DFT results

r2SCANh run on perovskite LaO₃Y finished: ΔHf = -3.8 eV/atom
DFT (r2SCAN) run on δ-Al₃Ni₂ finished: transport spin polarization (negative if minority spins dominate) = 0.00 %, minimum plasma frequency over all directions = 4.46 eV, maximum plasma frequency over all directions = 5.75 eV, resistivity–mean free path product = 14.3 10⁻¹⁶ Ω m², ρ0λ along the optimal transport axis = 12.4 10⁻¹⁶ Ω m², highest ρλ among the transport axes = 20.9 10⁻¹⁶ Ω m²
DFT (r2SCAN) run on O₆Si₂Sn in C2/c, no. 15 finished: mean atomic volume = 12 Å3/atom
DFT (r2SCAN) run on orthorhombic perovskite HfO₃Sr in Pnma, no. 62 finished: ΔHf = -3.7 eV/atom [experiment: formation enthalpy = -1784 kJ/mol, or -3.697 eV/atom (298 K, Kubaschewski's thermochemical tables)]
DFT (r2SCAN) run on Hf₆In₂N(111) slab in Fm3̄m, no. 225 finished: vacuum work function = 4.4 eV
r2SCAN+rVV10 run on Cd4Se3S in Pmm2 finished: largest principal value of the r2SCAN BTE lattice thermal conductivity tensor at 300 K = 5.99 W/m·K
DFT (r2SCAN) run on AuCdZr in P6₃/mmc, no. 194 finished: net magnetization = 0.0 μB/atom
r2SCAN+rVV10 run on AgHgI₄Li in I4̄, no. 82 (remark: without LO-TO splitting) finished: highest phonon wavenumber at q = 0 (without LO–TO splitting) = 309 cm^-1
r2SCAN+rVV10 run on In₂SiTe₆ in C2/c, no. 15 finished: max. AOFM for longitudinal acoustic waves = 1301.9 10⁻¹⁵ s³/kg, maximum Brillouin figure of merit n⁷p²/(ρv) = 10197 10⁻⁹ m² s/kg, pressure coefficient of the mean refractive index = 207.60 10⁻³ per GPa, max. stress optical coefficient (SOC) = 123.95 per TPa
DFT (r2SCAN) run on B₆Ta₄Ti(010) slab in Cmmm, no. 65 finished: vacuum work function = 4.8 eV
DFT (r2SCAN) run on Tb4PdGa12 in Im-3m, temperature: 900, phases: crystal finished: DFT-MD volume of the crystalline solid at 900 K = 19.49 Å3/atom
hybrid DFT (HSE06) run on CuGeP₃Si in Cm, no. 8 finished: mean atomic volume = 19 Å3/atom
hybrid DFT (HSE06) run on Cu₃O₈P₂ in P1̄, no. 2 finished: κ-weighted median phonon MFP (HSE06, BTE, 300 K) = 26.2 nm, proportion of heat-carrying phonon scattering due to 4-phonon interactions at 300 K (Peierls-Boltzmann equation, HSE06 hybrid functional) = 15.9 %
hybrid DFT (HSE06) run on BiCaO₃ in P2₁/c, no. 14 finished: computed minimum direct energy gap = 2.25 eV
DFT (r2SCAN) run on double perovskite La₂LiO₆Ta finished: mass density = 7.21 g/cm³, energy relative to competing phases = 3 meV/atom, cohesion energy = 6.84 eV/atom
HSE06+D3 run on MgSeO3 in Pnma finished: computed VBM–CBM gap = 5.7 eV
HSE06 with independent particles run on Mg₂O₄V in I4₁/amd, no. 141 finished: ε∞ (HSE06-IPA) = 3.60, α_HSE06(193 nm) = 29.02 per μm
r2SCAN+rVV10 run on Bi₃SbTe₆ in R3̄m, no. 166 finished: net magnetization = 0.0 μB/atom
DFT (r2SCAN) run on CuZn2GaSe4 in I-4 finished: mass density = 5.41 g/cm³, energy relative to competing phases = 6 meV/atom, cohesion energy = 3.18 eV/atom
DFT (r2SCAN) run on Ag₂Ba(101̄1) slab in Imma, no. 74 finished: surface formation energy = 0.5 J/m²
r2SCAN+rVV10 run on CuIn₃P₂S₂ in P4̄m2, no. 115 finished: mass density = 4.78 g/cm³, energy relative to competing phases = 15 meV/atom, cohesion energy = 3.64 eV/atom
derived from displacements and Berry phases for the dielectric response (r2SCAN+U) run on Cu11V6O26 in P-1 finished: frequency of the softest polar mode = 54 cm^-1
DFT (r2SCAN) run on AlMnSn in P4/nmm, no. 129 finished: max. atomic moment = 3.32 μ_B, magnetisation μ0M = 0.00 T, absolute spin polarisation at the Fermi level = 0.00 %, energy of the lowest non-ferromagnetic order relative to the ferromagnetic state = -20 meV per magnetic atom
DFT (r2SCAN) run on Li13Ag3 in Pm-3m finished: shear elastic modulus = 7 GPa, tensile modulus = 19 GPa